AlB3N4 [P-4m2], at 12 GPa by PET-OMAD-S (machine-learned potential) -> mean lattice thermal conductivity at 300 K 225.9 W/(m K), lattice thermal conductivity across the c axis at 300 K 268.2 W/(m K), lattice thermal conductivity along the c axis at 300 K 141.5 W/(m K), mean lattice thermal conductivity at 300 K with a single isotope of each element 249.6 W/(m K)
Cu2CaGeTe4 [I-42m], -2.4% biaxial strain in the (100) plane, other dimensions held by LDA -> energy relative to the unstrained cell 11.01 meV/atom, mean in-plane stress, positive in tension -2.630 GPa
B5N3As2 [Imm2] by LDA (remark: doubtful: it includes the strain energy of another functional's geometry) -> formation energy -0.6 eV/atom
trigonal Mg₂Y₃Al [P3̄m1], on the lattice of Mg2Y3In by r²SCAN -> mean distance to the nearest neighbour 3.249 Å, mean distance from the Al site to its 8 nearest neighbours 3.259 Å
MgGa [R-3m] by HSE -> volume 20 Å³/atom [observed: MgGa (I41/a): volume 19.16 Å³/atom (diffraction)]
trigonal YZrPd₂Sb₂ [P3̄m1] by MACE-MPA-0 (machine-learned potential) -> bulk modulus 99 GPa
rhombohedral Sr₂Pd₃In [R3̄m], on the lattice of Ca2Pd3In by r2SCAN+D3(BJ)-ATM -> theoretical band gap 0.0 eV
hexagonal HfNbAsP [P6₃mc] by HSE -> theoretical band gap 0.0 eV